DFT results

MACE-MPA-0 (machine-learned potential) run on tetragonal Ba3 O9 Sn1 Zr2 (P4/mmm) (remark: without LO-TO splitting) finished: highest optical phonon frequency at Γ = 702 cm^-1
GGA-PBEsol run on cubic Cd3 Na1 (Pm-3m) finished: Voigt-Reuss-Hill Poisson ratio ν_VRH = 0.343, polycrystalline longitudinal sound velocity = 2.888 km/s, aggregate shear-wave velocity V_S = 1.412 km/s, elastic-constant Debye temperature T_D = 168.5 K
GGA-PBE run on monoclinic Ga2 In1 N3 (Cm) finished: average volume per atom = 13.1 Å³/atom
GGA-PBE run on HfO2 (P42/nmc), +3% biaxial strain in the (110) plane finished: a-axis lattice constant = 3.621 Å, c-axis lattice parameter = 5.389 Å, mass density = 9.900 g/cc, average nearest-neighbor distance ⟨d_NN⟩ = 2.061 Å, minimum first-shell coordination distance d_min of O = 2.061 Å, longest O–X distance (X = first-shell neighbor) = 2.061 Å [expt.: unstrained HfO2 (tetragonal, P42/nmc): density = 10 g/cm³ (high-temperature form)]
DFT-LDA run on hexagonal Co6 Ge3 Si3 Zr1 (P-6m2), biaxial ε_∥ = +2%, (0001) plane (remark: doubtful: the average over energy may be far from the value at the Fermi level itself, and can even change the other way) finished: average DOS within approximately ±0.4 eV of the Fermi level = 0.717 states/eV per atom
PBE+U run on orthorhombic Fe2 Mn3 O8 (Cmce) finished: E_f = -1.78 eV atom⁻¹
GFN1-xTB (tight binding) run on 3R-NbSe2 (R3m), -4.5% biaxial strain in the (0001) plane, other dimensions held finished: average DOS within approximately ±0.2 eV of the Fermi level = 1.344 states/eV per atom, average v_F = 1.560 10⁵ m/s, strain-induced change in total energy = 29.18 meV atom⁻¹, average in-plane stress (tensile positive) = -6.796 GPa
GGA-PBE run on Sc2InAl2N5 (R-3m) finished: hole effective mass (harmonic mean over directions) = 0.622 m0
GGA-PBEsol run on CoPt3Ni4Si8 (Cm), -1% uniaxial strain along [001] finished: calculated energy gap = 0.00 eV
GGA-PBE run on hexagonal molybdenum phosphide, biaxial ε_∥ = -1%, (0001) plane finished: average DOS within approximately ±0.2 eV of the Fermi level = 0.379 states/eV per atom, average v_F = 6.383 10⁵ m/s, strain-induced change in total energy = 3.449 meV atom⁻¹, average in-plane stress (tensile positive) = -3.864 GPa
DFT-LDA run on cubic Be1 Bi3 P1 S4 (P-43m) (remark: doubtful) finished: electron effective mass = 0.31 m0
optB88-vdW run on 2H-gold finished: average volume per atom = 18.0 Å³/atom [expt.: volume = 17.77 Å³/atom (diffraction)]